DFT results

Compound; Symmetry; Case; Theory; Mean atomic volume [Å3/atom]; measured
PtIrCl8; C2/m, No. 12; -; r2SCAN+rVV10; 23.6; -
ThRh2; P63/mmc; -; r2SCAN; 18.9; volume = 18.09 Å³/atom (diffraction)
ZrTiPd2; Pmmn, No. 59; no spin; r2SCAN; 17.5; -
MgAu8; P-31m, No. 162; -; r2SCAN; 17.4; -
HoInCl6; C2; -; r2SCAN+rVV10; 27.8; -
Rh2InSi; Pmmn; -; r2SCAN; 16.4; -
LiCuO2; Cmme, No. 67; -; r2SCAN+rVV10; 9.5; -
LaY; P63/mmc; -; PBE; 34.4; -
YAgSn; P6_3mc, No. 186; -; r2SCAN; 23.8; -
Ba3Pt2; P-3m1, No. 164; -; r2SCAN+rVV10; 39.5; -
SmY2Pd2; R-3, No. 148; -; r2SCAN; 24.8; -
ZnGe5AsF; Imma, No. 74; -; r2SCAN; 21.1; -
Tl2MgCl4; I4/mmm; -; r2SCAN; 27.9; -
ThCuZnGe2; I-4m2, No. 119; -; r2SCAN; 18.4; -
CuTa2PS2; P6_3mc, No. 186; -; LDA; 15.3; -
BaScCu8; R3m, No. 160; -; r2SCAN; 17.7; -
rubidium aluminum molybdate (RbAlMo2O8); P-3, No. 147; -; r2SCAN; 16.5; -
CeGd2O4Cl; I-4m2, No. 119; -; r2SCAN; 18.9; -
SrPd3O4; Pm-3n; -; r2SCAN+rVV10; 12.3; volume = 12.36 Å³/atom (diffraction)
ScPb; Fm-3m, No. 225; -; r2SCAN+rVV10; 26.3; -
Ni4B3; C2/c, No. 15; -; r2SCAN; 8.3; volume = 8.52 Å³/atom (diffraction)
Pr2Y2O4S3; Amm2, No. 38; -; r2SCAN; 18.2; -
Rb2B9C2N7; Amm2; -; r2SCAN; 14.4; -
PrRh3Ge7; R-3c; -; r2SCAN; 17.1; -
NaMgSb; P4/nmm; -; r2SCAN+rVV10; 27.1; volume = 27.57 Å³/atom (diffraction)
PdPtAs; P-62m, No. 189; -; r2SCAN; 16.0; -
Fe6SiP2; P-62m, No. 189; -; r2SCAN; 11.4; -
BaMo4P4; Cmmm, No. 65; -; PBE; 19.5; -
La2Tl; I4/mmm; -; PBE; 35.0; -
KLaTi2O6; Cmcm; -; r2SCAN; 12.8; -
Er4Cu(C2O4)2(HPO3)4(OH)·7H2O; P1; -; r2SCANh; 10.3; -
aluminum nitride (AlN); R-3, No. 148; -; r2SCAN; 11.8; AlN (P63mc): volume = 10.43 Å³/atom (diffraction)